DFT results

SiGeN2O (space group P1) (+1.5% biaxial strain in the (001) plane) was studied in HSE, where its lattice constant a equals 5.365 Å, its lattice constant b equals 5.543 Å, its lattice constant c equals 5.682 Å, its density equals 3.836 g/cm³, its mean distance to the nearest neighbour equals 1.707 Å and its shortest distance from Si to its first shell of neighbours equals 1.640 Å.
Within HSE, PbSi4C (space group Imm2, orthorhombic) (-3.6% uniaxial strain along [010]) is found to have a lowest optical phonon at the zone centre (negative if imaginary) of 59.38 cm⁻¹.
Cd2Pb2AsP2Sb (space group C2) was studied in r²SCAN, where its density equals 6.222 g/cm³, its mean distance to the nearest neighbour equals 2.641 Å, its lattice constant a equals 13.91 Å, its lattice constant b equals 6.153 Å, its lattice constant c equals 6.253 Å and its β of the conventional cell equals 116.5 °.
MnPb2 (space group I4/mcm) was studied in HSE (remark: not the ground state), where its net magnetic moment equals 1.5 μB/atom.
Within HSE03+SOC, ordered Sn0.75Ge0.25O2 (space group C2/m, monoclinic) is found to have a computed band gap of 2.6 eV.
Within RPA@PBEsol, SnHf2 (space group I4/mmm, tetragonal) (remark: doubtful: it includes the strain energy of another functional's geometry) is found to have a formation energy of -0.3 eV/atom.
Within AM05, Sr6SSe3Te2 (space group C2/m, monoclinic) is found to have a computed band gap of 1.8 eV.
Within WC, MgFe2O3 (space group C2/m) (remark: not the ground state) is found to have a net magnetic moment of 0.0 μB/atom.
W5Nb4 (space group P-3m1, trigonal) was studied in rMS-RPBEl, where its volume equals 17 Å³/atom.
In5NP2As2 (space group R3m, rhombohedral) was studied in r²SCAN, where its volume equals 25 Å³/atom.
Within WC, K2H2SSe (space group Pm) (remark: doubtful: it includes the strain energy of another functional's geometry) is found to have a formation energy of -0.7 eV/atom.
ordered Ba0.5Sr0.5Ga2 (space group F-43m, cubic) was studied in r²SCAN, where its volume equals 24 Å³/atom.
Within DD-RSH-CAM, ordered AgTe0.25S1.75 (space group P1, triclinic) is found to have a computed smallest direct gap of 2.718 eV.
LuK3BrCl5 (space group P1, triclinic) was studied in HSE, where its computed smallest direct gap equals 6.137 eV, its shear modulus (Hill average) equals 6.60 GPa, its Young's modulus (Hill average) equals 17.23 GPa, its Poisson's ratio (Hill average) equals 0.305, its longitudinal speed of sound in a polycrystal equals 2.943 km/s and its transverse speed of sound in a polycrystal equals 1.558 km/s.
Ni2HfB2 (space group I4/mmm, tetragonal) was studied in rVV10, where its formation energy equals -0.6 eV/atom.
BeO2 (space group Pa-3, cubic) (-1% biaxial strain in the (001) plane) was studied in r²SCAN, where its volume equals 6 Å³/atom.
CoCaS2O8 (space group C2/m, monoclinic) was studied in PET-OMat-S (machine-learned potential), where its bulk modulus equals 59 GPa.
Within LDA, Si3Ge2Sn (space group I-4m2, tetragonal) is found to have a volume of 23 Å³/atom.
Nb3Ru (space group Pm-3n) was studied in optB88-vdW, where its volume equals 17 Å³/atom.
Within Tersoff (force field), ZnO (space group F-43m) (-0.8% uniaxial strain along [110]) is found to have a volume of 12 Å³/atom. When unstrained ZnO (P63mc) is measured, the volume is 11.90 Å³/atom (293 K, diffraction).
Within GW (G₀W₀@r²SCAN), Cd3Be2STe4 (space group R3m, rhombohedral) is found to have a computed band gap of 1.5 eV.
Al2Pt4HfY (space group P-6m2, hexagonal) was studied in PET-OMat-S (machine-learned potential) (remark: without LO-TO splitting), where its highest zone-center phonon frequency equals 309 cm-1.
HfMnIrRh (space group F-43m) was studied in GGA-PBEsol (remark: without LO-TO splitting), where its highest zone-center phonon frequency equals 207 cm-1.
Within HSE, NiPt3Mo2 (space group P-6m2, hexagonal) is found to have a formation energy of -0.1 eV/atom.
K2HOCl (space group P2_1/m, monoclinic) (+2% uniaxial strain along [001]) was studied in r²SCAN+D4 (remark: without LO-TO splitting), where its highest zone-center phonon frequency equals 3770 cm-1.
Within HSE, PdRb2O2 (space group Cmc2_1, orthorhombic) (on the lattice of K2PdO2) is found to have a computed smallest direct gap of 3.239 eV.
Ti2WHfSi4 (space group Pmm2, orthorhombic) was studied in r²SCAN, where its density equals 7.603 g/cm³, its mean distance to the nearest neighbour equals 2.627 Å, its lattice constant a equals 3.087 Å, its lattice constant b equals 8.148 Å, its lattice constant c equals 4.953 Å and its mean distance from the Hf site to its 12 nearest neighbours equals 2.849 Å.
Pd4Ge (space group Cmmm, orthorhombic) was studied in GGA-PBEsol, where its lowest optical phonon at the zone centre (negative if imaginary) equals 106.0 cm⁻¹.
Within rVV10, HfAg2Zn (space group Fm-3m) is found to have a bulk modulus of 112 GPa.
Within r²SCAN, Ga2AlN3 (space group P3m1) (+1% uniaxial strain along [0001]) is found to have a lattice constant a of 3.148 Å, a lattice constant c of 7.804 Å, a density of 5.167 g/cm³, a mean distance to the nearest neighbour of 1.922 Å, a shortest distance from N to its first shell of neighbours of 1.894 Å and a longest distance from N to its first shell of neighbours of 1.975 Å.
Within PET-MAD-S 1.6 (machine-learned potential), AuRh4 (space group I4/m, tetragonal) is found to have a highest zone-centre vibration of the computed cell of 207.8 cm⁻¹.
Within LDA, Be2AsN3 (space group Cmc2_1, orthorhombic) (at 10 GPa) is found to have a computed smallest direct gap of 4.116 eV.